| Compound | Space group | Method | Remark | net magnetic moment μ [μB/atom] | measured |
|---|---|---|---|---|---|
| Ir2 Mn1 | I4/mmm | r2SCAN | - | 0.00 | - |
| LiCuZnAl | F-43m | r2SCAN | - | 0.00 | - |
| SnH6C2P2O6 | P63 | optB86b-vdW | - | 0.00 | - |
| NbMoNi6 | P-6m2 | r2SCAN | - | 0.00 | - |
| Co1 O12 Rb2 Te3 | C2/m | r2SCAN+U | - | 0.00 | - |
| Fe4 Ti5 Tl2 | Cmmm | r2SCAN | the magnetic order is undecided | 0.11 | - |
| Ni2SiO4 olivine | - | HSE06 | - | 0.00 | - |
| In3 Rh7 Sn6 | P-31m | r2SCAN | - | 0.00 | - |
| Fe1 Ni3 | P6_3/mmc | r2SCAN | - | 1.31 | Fe1 Ni3 (Pm-3m): saturation moment per atom 1.183 μB (magnetic induction) |
| C1 Os2 Si1 U1 | Cmcm | r2SCAN | - | 0.00 | - |
| Mo1 O4 Rh1 | Cmmm | r2SCAN+U | - | 0.01 | - |
| Ru1 Zn3 | Pm-3m | r2SCAN | - | 0.00 | - |